DFT results

compound & space group & case & method & remark & result & experimental value \\
\hline
orthorhombic ordered Si$_{0.5}$Ge$_{0.5}$ & Pmma, #51 & under biaxial strain of +2.4% in the (100) plane & PET-MAD-S 1.6 (machine-learned potential) & - & strain energy 12.05 meV per atom; half-trace of the in-plane stress tensor (compression negative) 3.690 GPa & - \\
orthorhombic HfTiN & Pmn2$_1$, #31 & uniaxial [010] strain of -1.6% & r2SCAN meta-GGA & - & mean density of states in a window of roughly ±0.2 eV centred on E$_F$ 0.440 states/eV per atom; strain energy 1.194 meV per atom; uniaxial stress (tension positive) -1.313 GPa & - \\
niobium(IV) selenide & - & freestanding sheet, uniaxial strain ε$_{xx}$ = +1%, x ∥ shortest lattice vector & SCAN & - & work function φ 5.67 eV & - \\
trigonal SnSi$_2$ & P3m1, #156 & - & PBEsol0 & - & calculated E$_g$ (direct) 1.124 eV & - \\
cubic cesium lead trifluoride & - & under biaxial strain of +1.5% in the (001) plane & DFT (PBEsol) & - & average volume per atom 22.7 Å^3/atom & unstrained CsPbF3 (Pm-3m): volume = 22.12 Å³/atom (diffraction) \\
monoclinic KAgN$_2$O$_4$ & Cm, #8 & - & DFT (PBE) & doubtful & conduction-band effective mass 3.77 m_0 & - \\
ordered Sb$_2$Se$_{1.5}$S$_{1.5}$ & - & freestanding sheet & DFT (PBEsol) & doubtful & electron affinity (EA) 3.88 eV & - \\
monoclinic Ru$_2$IrNi & P2/m, #10 & at a pressure of 5 GPa & DFT-LDA & - & average volume per atom 12.5 Å^3/atom & - \\
alpha-stannous oxide & P4/nmm, #129 & under biaxial strain of -0.75% in the (001) plane & DFT-LDA & - & average volume per atom 16.8 Å^3/atom & unstrained SnO (P4/nmm): volume = 18.13 Å³/atom (296 K, diffraction) \\
zinc-blende AlP & F-43m & -0.5% biaxial strain in the (110) plane & GW (G0W0 from PBE) & - & calculated energy gap 2.28 eV & unstrained AlP (F-43m): band gap = 2.45 eV (300 K, indirect absorption edge) \\
KScNb2O6 & P4/mmm & at 20 GPa & DFT (PBE) & - & mean density of states in a window of roughly ±0.2 eV centred on E$_F$ 0.449 states/eV per atom & - \\
hexagonal trirubidium antimonide & - & (0001) in-plane biaxial strain of +2.4%, no out-of-plane cell relaxation & CHGNet 0.3.0 (machine-learned potential) & - & strain energy 5.054 meV per atom; half-trace of the in-plane stress tensor (compression negative) 0.506 GPa & - \\
trigonal ordered Ga$_{0.5}$Al$_{0.5}$N & P3m1, #156 & uniaxial [0001] strain of +1% & SevenNet-l3i5+D3(BJ) (machine-learned potential) & - & average volume per atom 11.0 Å^3/atom & - \\
ordered In$_{0.5}$Ga$_{0.5}$Se & - & freestanding sheet & HSE06@PBE & doubtful & E$_{vac}$ − E$_{VBM}$ 6.28 eV & - \\
monoclinic Mg$_3$Cd$_4$SeTe$_6$ & Cm, #8 & - & LAK & doubtful: it includes the strain energy of another functional's geometry & ΔH$_f$ -0.78 eV/atom & - \\
cubic cesium tin triiodide & - & - & PBE+SOC & - & Voigt–Reuss–Hill shear modulus 7.16 GPa; Young's modulus (Voigt–Reuss–Hill average) 18.57 GPa; C11 35.68 GPa; C12 5.01 GPa; C44 4.06 GPa; ν$_{VRH}$ 0.297 & - \\
hexagonal W$_3$NbS$_8$ & P$\bar{6}$m2, #187 & - & AM05 & doubtful: it includes the strain energy of another functional's geometry & ΔH$_f$ -0.87 eV/atom & - \\
tetragonal Ba$_2$RuNbO$_6$ & P4/mmm, #123 & under biaxial strain of +1.5% in the (110) plane & vdW-DF2 & - & mean density of states in a window of roughly ±0.2 eV centred on E$_F$ 0.293 states/eV per atom; spin polarization P close to the Fermi level -41.70 %; largest atomic spin magnetic moment 0.827 μB; strain energy 5.343 meV per atom; half-trace of the in-plane stress tensor (compression negative) 3.787 GPa & - \\
tetragonal ordered PbZr$_{0.5}$Ti$_{0.5}$O$_3$ & I4/m, #87 & - & r2SCAN0 & - & calculated energy gap 4.51 eV & - \\
Ge6SiO8 & P63mc & - & SevenNet-l3i5 (machine-learned potential) & - & lowest optical-branch frequency at the BZ center (negative for an imaginary mode) -148.3 cm-1 & - \\
β-lithium aluminide & - & - & DFT (PBE) & - & lowest optical-branch frequency at the BZ center (negative for an imaginary mode) 268.5 cm-1 & - \\
ZnTiO3 & C2/m & - & MACE-MPA-0 (machine-learned potential) & - & lowest optical-branch frequency at the BZ center (negative for an imaginary mode) 90.87 cm-1 & - \\
monoclinic CoCu$_3$Al$_8$ & C2, #5 & under biaxial strain of +1.5% in the (001) plane & DFT (PBEsol) & - & longest Al bond length in the first coordination shell 3.214 Å; ε$_{zz}$ (z normal to the (001) plane) -1.871 % & - \\
Ga4AsSb3 & Cm & at 0.5 GPa & DFT (PBEsol) & - & average volume per atom 26.8 Å^3/atom & - \\